formula, space group, system, method, remark, result, observed
Ca₃Lu₆Cu₅Si₅, P6̄m2, -, DFT-r2SCAN, -, computed band gap 0.00 eV, -
LiCuAl2Si, R3m, no spin, DFT-r2SCAN, -, volume 19.1 Å³/atom, -
AgCu₂PSe₃S, Pmn2₁, -, DFT-r2SCAN, -, volume 20.8 Å³/atom, -
InSbO₃, R3̄, -, the Bethe-Salpeter equation (on r²SCAN's bands), -, lowest singlet exciton binding energy from the Bethe–Salpeter equation 0.728 eV; splitting between the lowest singlet and the lowest bright exciton 0.000 meV; energy of the first non-dark singlet exciton relative to the lowest singlet 0.000 meV; total oscillator strength f_tot of the first bright exciton 3.19 per nm³; first bright exciton's oscillator strength in its most strongly absorbed polarisation 4.8 per nm³; E(S1) − E(T1) 445.0 meV, -
zinc-blende indium monophosphide, -, -, DFT-HSE06, -, heat of formation -0.34 eV atom⁻¹, "formation enthalpy -70.2 kJ/mol (give or take 0.023, from red phosphorus, at 298 K, by solution calorimetry in liquid tin)"
CaMg₂GaN₃, Imm2, -, DFT-r2SCAN, without LO-TO splitting, top zone-centre optical mode 686 cm-1, -
Zn₂SiSe₄, I4̄, -, r²SCAN+rVV10, -, net spin moment 0.00 μB/atom, -
GaZrS3, R3m, -, r²SCAN+rVV10, -, heat of formation -1.38 eV atom⁻¹, -
PbHfF₆, Fm3̄m, -, DFT-r2SCAN, -, heat of formation -3.48 eV atom⁻¹, -
Cs₃VSe₄, I4̄3m, -, DFT-HSE06, -, computed Eg^dir 2.33 eV, -
Li₅Cd₂O₄, P2/c, -, DFT-HSE06, -, net spin moment 0.00 μB/atom, -
BaTb₂NiO₅, Immm, -, DFT-r2SCAN, -, heat of formation -3.07 eV atom⁻¹, -
Sr₂TeCl₂, P3̄m1, -, r²SCAN+rVV10, -, net spin moment 0.00 μB/atom, -
NaNb₃S₆, P3̄1m, -, DFT-r2SCAN, the magnetic order is undecided, largest atom-resolved magnetic moment 0.10 μ_B; μ0M 0.01 T; unsigned degree of spin polarisation at EF 5 %; energy by which FM order is favored over the best competing order 1 meV per magnetic atom, -
ScZr3Ni2, Fmm2, "wavelength: 633, thickness: 10", "PBEsol, from the optical spectrum", -, Drude plasma energy ħω_p 2.88 eV, -
BaPdTe, P2₁3, -, DFT-r2SCAN, -, net spin moment 0.00 μB/atom, -
Na4MnZr2Cl12, Cmmm, -, "a learned potential, quasi-harmonic to first order, on a structure that the potential relaxed and DFT didn't", -, "MLIP-predicted CLTE at T = 300 K, averaged over the three axes 32.8 ppm/°C; Grüneisen γ (300 K, ML potential) 0.90; thermal pressure coefficient at 300 K from a machine-learning potential 1.37 MPa/K; linear thermal expansion coefficient along the a axis at 300 K from a machine-learning potential 47.0 ppm/°C; αb (300 K, MLIP) 35.5 ppm/°C; thermal expansion coefficient along the c axis at 300 K from a machine-learned potential 15.9 ppm/°C", -
RaPbO₃, Pm3̄m, -, r²SCAN with spin-orbit coupling, -, Eg (r2SCAN+SOC) 0.00 eV, -
wurtzite-derived beryllium silicon nitride, -, -, optB86b-vdW, -, net spin moment 0.00 μB/atom, -
Cu₂BeSiSe₄, I4̄, temperature: 300, Boltzmann equation in r²SCAN, -, "average κL (r2SCAN, 300 K) 6.8 W/(m K)", -
CsBr₂Cl (caesium dibromochloride), Pnma, -, DFT-r2SCAN, -, electronic contribution to the dielectric constant from r2SCAN 3.33, -
CrP2H, R-3m, -, r²SCAN+rVV10, -, heat of formation -0.19 eV atom⁻¹, -
Bi₄Si₉O₂₄, P6̄, -, DFT-r2SCAN, -, heat of formation -2.57 eV atom⁻¹, -
Lu₃AlS₆, R3, -, DFT-PBEsol, -, density ρ 5.77 g/cm3, -